Simulation summary

| formula | symmetry | theory | B_R (300 K, PBEsol) [GPa] | observed |
|---|---|---|---|---|
| C2SmTa | R-3m, no. 166 | PBEsol, Reuss's bound at 300 K | 209 | - |
| La7Sb5Sn2 | I4/mmm, no. 139 | PBEsol, Reuss's bound at 300 K | 53.1 | - |
| HfZr2 | P6/mmm | PBEsol, Reuss's bound at 300 K | 105 | - |
| Ga12PtY4 | Im-3m, no. 229 | PBEsol, Reuss's bound at 300 K | 84.9 | - |
| lanthanum hexaboride | Pm-3m, no. 221 | PBEsol, Reuss's bound at 300 K | 173 | bulk modulus = 163.2 GPa (single crystal, 300 K, from measured elastic constants, sound velocity) |
| CdHg2Mg2Pd5 | P4/mmm, no. 123 | PBEsol, Reuss's bound at 300 K | 117.8 | - |
| IrNbSn | F-43m, no. 216 | PBEsol, Reuss's bound at 300 K | 185 | - |
| B2C2Y | Pbam, no. 55 | PBEsol, Reuss's bound at 300 K | 166.6 | B2C2Y (P4/mbm): bulk modulus = 116 GPa (polycrystal) |
| BaPRh | P213, no. 198 | PBEsol, Reuss's bound at 300 K | 88.2 | - |
| BaTaNbO6 | P-6 | PBEsol, Reuss's bound at 300 K | 79.8 | - |
| Ga3P2Si5 | Pmma, no. 51 | PBEsol, Reuss's bound at 300 K | 81 | - |
| Al5Si5C6N4 | P3m1 | PBEsol, Reuss's bound at 300 K | 198.7 | - |
| AlLaSi | I41md, no. 109 | PBEsol, Reuss's bound at 300 K | 80 | - |
| Re2H | P-3m1 | PBEsol, Reuss's bound at 300 K | 361 | - |
| Hg4Pd2PrTl3 | I-4m2, no. 119 | PBEsol, Reuss's bound at 300 K | 62.7 | - |
| NiPb3Y5 | P63/mcm, no. 193 | PBEsol, Reuss's bound at 300 K | 60.7 | - |
| CaHg2In2Pd | Pmma, no. 51 | PBEsol, Reuss's bound at 300 K | 55 | - |
| SrB3C3 | Pm-3n | PBEsol, Reuss's bound at 300 K | 225.9 | - |
| Pd3Te2Tl2 | R-3m, no. 166 | PBEsol, Reuss's bound at 300 K | 53 | - |
| BaCsOs4P4 | P4/mmm, no. 123 | PBEsol, Reuss's bound at 300 K | 62 | - |
| AsMg3Rh4 | Im-3m, no. 229 | PBEsol, Reuss's bound at 300 K | 148.2 | - |
| CaH2Pd | P4/mmm, no. 123 | PBEsol, Reuss's bound at 300 K | 68 | - |
| AuNb3Zn | P213, no. 198 | PBEsol, Reuss's bound at 300 K | 181.9 | - |
| Tb2CdTl3 | P3m1 | PBEsol, Reuss's bound at 300 K | 55.5 | - |